Benchmark for Cd3As2 (I41/acd)

Lattice constant c: calculated: rVV10 26.11 Å; LDA 25.14 Å; MS2 25.39 Å; SCAN 25.56 Å; PBE0 25.4 Å; rev-vdW-DF2 25.74 Å; vdW-DF2 26.88 Å; PBE 25.95 Å; PBEsol 25.43 Å; optB86b-vdW 25.65 Å; r²SCAN 25.62 Å; BLYP 26.57 Å; r²SCAN+D4 25.52 Å; r²SCAN+D3 25.48 Å | experiment: 25.48 Å (α, body-centered tetragonal, single crystal, X-ray Weissenberg photographs); 25.516 Å (body-centred tetragonal I41/acd, single crystal, X-ray diffraction)
Formation energy: calculated: vdW-DF3-opt2 -0.055 eV/atom; r²SCAN -0.186 eV/atom; BEEF-vdW, with its ensemble's spread -0.091 eV/atom; r²SCAN0 -0.237 eV/atom; PBEsol -0.05 eV/atom; BLYP -0.137 eV/atom; r²SCAN+D3 -0.159 eV/atom; PBE0 -0.17 eV/atom; AM05 -0.063 eV/atom; r²SCANh -0.203 eV/atom; PBE -0.106 eV/atom; LDA -0.031 eV/atom; vdW-DF2 -0.089 eV/atom; r²SCAN+D4 -0.169 eV/atom | experiment: -41.84 kJ/mol, or -0.08673 eV/atom (formation enthalpy, tetragonal, 298 K)
Band gap: calculated: BEEF-vdW 0.00 eV; PBEsol 0.00 eV; PBE 0.00 eV; revPBE+D3 0.00 eV; r²SCAN+D3 0.00 eV; rev-vdW-DF2 0.00 eV; AM05 0.00 eV; vdW-DF3-opt2 0.00 eV; PBE+D3 0.00 eV; r²SCAN 0.00 eV; vdW-DF2 0.00 eV; LDA 0.00 eV; PBE0 0.53 eV; vdW-DF-cx 0.00 eV | experiment: 0.08 eV (optical gap, 5 K, infrared reflectivity); 0.2 eV (optical gap, 5 K, infrared reflectivity)
Lattice constant a: calculated: PBE0 12.82 Å; vdW-DF3-opt2 12.72 Å; PBEsol 12.6 Å; r²SCAN 12.72 Å; rVV10 12.93 Å; OFR2 12.61 Å; vdW-DF2 13.42 Å; PBE+D3 12.66 Å; LDA 12.43 Å; rev-vdW-DF2 12.74 Å; revPBE 13.01 Å; LAK 13.01 Å; SCAN 12.67 Å; PBE 12.87 Å | experiment: 12.665 Å (body-centred tetragonal I41/acd, single crystal, X-ray diffraction); 12.67 Å (α, body-centered tetragonal, single crystal, X-ray Weissenberg photographs); 12.653 Å (centered tetragonal, single crystal, X-ray diffraction); 12.633 Å (low-temperature tetragonal, ordered defect antifluorite, single crystal, 100 K, single-crystal X-ray diffraction)
Volume: calculated: PBE0 26.08 Å³/atom; rev-vdW-DF2 26.13 Å³/atom; BLYP 29.2 Å³/atom; optB86b-vdW 25.91 Å³/atom; PBEsol 25.24 Å³/atom; AM05 25.42 Å³/atom; r²SCAN 25.92 Å³/atom; revTPSS 25.5 Å³/atom; LDA 24.29 Å³/atom; MS2 25.22 Å³/atom; PET-OMATPES (a learned potential that was trained on r²SCAN), at its own relaxed structure and not DFT's 26 Å³/atom; MACE-MPA-0 (a learned potential that was trained on PBE), at its own relaxed structure and not DFT's 27.11 Å³/atom; PBE 26.87 Å³/atom; r²SCAN0 25.66 Å³/atom | experiment: 25.36 Å³/atom (100 K, diffraction)